Ce6Mg23P (Fm-3m): theory against experiment

Volume
- calculated, DFT (r2SCAN): 25.62 Å³/atom
- expt.: 25.68 Å³/atom (298 K, diffraction)